Simulation summary

According to HSE06 hybrid DFT, pseudobrookite-type MgTi2O5 has a mean atomic volume of 11 Å^3/atom. Measurements on it find a volume of 11.37 Å³/atom (diffraction).
According to r2SCAN meta-GGA, tarbuttite (Zn2(PO4)(OH)) has a formation energy from the elements of -1.9 eV atom⁻¹.
At the r²SCAN+rVV10 level, Zr2ZnIn3 [Cmmm, No. 65] shows a mean atomic volume of 21 Å^3/atom.
According to r2SCAN meta-GGA, Sc5Sn3 [P63/mcm] has an average interband ε_2 from 800 to 2500 nm of 22.8, a mean absorption cross section per unit volume of a small sphere in water at wavelengths from 700 to 1350 nm of 4.1 μm² per μm³ and a mean absorption cross section per unit volume of a small sphere in water at wavelengths from 400 to 700 nm of 18.7 μm² per μm³.